With PET-OMat-S (machine-learned potential), we obtain for AlCu (P6/mmm) (remark: without LO-TO splitting) a maximum zone-center phonon frequency (no LO-TO splitting) of 354 cm-1.

With r2SCAN+SOC, we obtain for ordered Zr0.5Ti0.5B2 (P6/mmm) (superlattice with a 1 + 1 repeat) a N(E) within ~0.4 eV of E_F of 0.126 states/eV per atom, a ħω_p (directional average) of 4.044 eV, a basal-plane Drude plasma energy ħω_p of 4.210 eV, a ħω_p,c of 3.689 eV, a direction-averaged ρλ of 22.94 10⁻¹⁶ Ω m² and a bulk resistivity × MFP, basal plane of 20.56 10⁻¹⁶ Ω m².

Calculations on Sc2SbTe (R-3m) with DFT-PBEsol yield a bulk modulus B of 70 GPa.

With DFT-PBEsol, we obtain for InB3PSb3 (Pmm2) (remark: without LO-TO splitting) a maximum zone-center phonon frequency (no LO-TO splitting) of 672 cm-1.

Calculations on AlMo3W3Ta (R3) (using the TaNb3Mo3Al cell parameters) with HISS yield a N(E) within ~0.2 eV of E_F of 0.732 states/eV per atom.

With HSEsol, we obtain for cotunnite hafnium(IV) oxide (Pnma) (uniaxial strain ε = -2% along [010]) a calculated bandgap energy of 4.64 eV. Experiment gives unstrained HfO2 (phase not stated) a band gap of 5.65 eV (300 K).

Calculations on Pd8Mo3Nb (C2/m) with mBEEF yield a formation energy per atom of -0.22 eV per atom.

With WC, we obtain for HgBr3 (C2) (remark: doubtful: it relaxed to a cell whose proportions differ from the given one's by over 8%) a min. optical phonon freq. at Γ (imag. as negative) of 17.78 cm-1.

Calculations on Y2S (P6_3mc) with DFT (r2SCAN) yield an average volume per atom of 26.1 Å³/atom.

With vdW-DF3-opt2, we obtain for SnIrSe4 (C2/m) (biaxial ε_∥ = -1.6%, (100) plane) a N(E) within ~0.2 eV of E_F of 0.676 states/eV per atom.

Calculations on BaCsCl3 (P4/mbm) with DFT (r2SCAN) yield a calculated bandgap energy of 5.58 eV.

With DFT-PBEsol, we obtain for 3R-copper aluminum dioxide (uniaxial strain ε = +1% along [0001]) (remark: without LO-TO splitting) a maximum zone-center phonon frequency (no LO-TO splitting) of 737 cm-1. Experiment gives unstrained CuAlO2 (delafossite 3R, R-3m) a highest zone-centre phonon of 773 cm⁻¹ (powder, 300 K, Raman spectroscopy).